Calculated properties

Compound; Space group; Case; Theory; Remark; Result; observed
Sc2OsCd; Pm-3m; -; r2SCAN+rVV10; -; bulk modulus 118 GPa; -
Bi6Fe4O15; P1; -; r2SCAN+U; -; "density 7.82 g/cm³; energy above competing phases 48 meV/atom"; -
Cr₃MnB₈; R3̄m, no. 166; -; HSE; -; calculated band gap 0.0 eV; -
Li2TaO3; P-1; -; r²SCAN; -; "density 7.13 g/cm³; energy above competing phases 64 meV/atom; cohesive energy 5.88 eV/atom"; -
BaMgO₂; P3₁21, no. 152; -; the RPA on formation and cohesion (on r2SCAN's orbitals); -; "cohesive energy by the RPA 4.89 eV per atom; formation energy by the RPA -2.87 eV per atom"; -
Sc3Se5; C2/m; -; r2SCAN+rVV10; -; calculated band gap 1.0 eV; -
SrHfO3; Pnma; -; HSE; -; "calculated least direct gap 5.86 eV; calculated band gap with spin-orbit coupling 5.75 eV"; SrHfO3 (Pnma): band gap 6.1 eV (film, spectroscopic ellipsometry)
FeSc₂AlO₆; P31m, no. 157; -; r2SCAN+U; -; "density 4.17 g/cm³; energy above competing phases 23 meV/atom"; -
beryllium oxide (BeO); P4₂/mnm, no. 136; -; r²SCAN; -; "density 2.92 g/cm³; energy above competing phases 15 meV/atom; cohesive energy 6.28 eV/atom"; "density 2.69 g/cm³ (β, tetragonal, theoretical density, high-temperature phase); BeO (hexagonal, P63mc): cohesive energy 6.07 eV per atom (atomization enthalpy at 298 K, thermochemical cycle)"
Mo₂Mn₆C₃; P3̄m1, no. 164; -; r²SCAN; -; volume 12 Å³ per atom; -
Sr₃SnO₄; P2₁/m, no. 11; -; r²SCAN; -; volume 17 Å³ per atom; -
Ti₂OSe₂; P6₃/m, no. 176; -; r2SCAN+rVV10; the magnetic order is undecided; magnetic moment 0.0 μB per atom; -
Mo3Cr; P4/nmm; (102) surface; r²SCAN; -; work function 4.1 eV; -
NbMn₂AlC₂(0001) surface; P6₃/mmc, no. 194; -; GGA-PBEsol; -; surface energy 2.2 J/m²; -
Sr2MnGeO6; Fm-3m; -; HSE; -; "calculated least direct gap 1.70 eV; calculated band gap with spin-orbit coupling 1.54 eV"; -
NiGe₃; R3̄m, no. 166; -; r²SCAN; -; "density 6.54 g/cm³; energy above competing phases 60 meV/atom; cohesive energy 4.14 eV/atom; states at Fermi level 0.24 per eV per atom"; -